crystal  symmetry  system  theory  result  measured
Pt2CuLi  Fm-3m  -  HSEsol  elastic stiffness c44 102.4 GPa; Poisson's ratio (Voigt–Reuss–Hill average) 0.388  -
Na2Ge2O5  C2/m  on the lattice of Na2Ti2O5  HSE06  computed band gap 2.5 eV  -
Cs4HCl2Br  P2/m  -  PBEsol  static dielectric constant κ 8  -
monoclinic Ta2NbOs3Rh6  C2/m  -  HSE06  computed band gap 0.0 eV  -
B1 LaP  -  -  LDA  atomic volume 26 A^3/atom  volume = 27.34 Å³/atom (diffraction)
ScBr2Cl  P1  -  rVV10  hole effective mass (harmonic mean over directions) 1.033 m_0; G_VRH 9.08 GPa; modulus of elasticity (Hill average) 23.09 GPa; ω_max(Γ) of the simulation cell 314.5 cm⁻¹; E_mix (ref. ScBr3 and ScCl3, both R-3) 3.634 meV atom⁻¹; Poisson's ratio (Voigt–Reuss–Hill average) 0.272  -
Al8P7As  P3m1  on the lattice of Ga8P7As  HSEsol  computed band gap 2.3 eV  -
HfZr4Ag  P4/mmm  -  PBEsol  elastic stiffness c33 141.7 GPa; elastic stiffness c44 57.31 GPa; Poisson's ratio (Voigt–Reuss–Hill average) 0.338; longitudinal wave velocity of the polycrystalline aggregate 4.266 km s⁻¹; polycrystalline transverse sound velocity 2.109 km s⁻¹; Debye temperature ΘD from the average sound velocity 254.9 K  -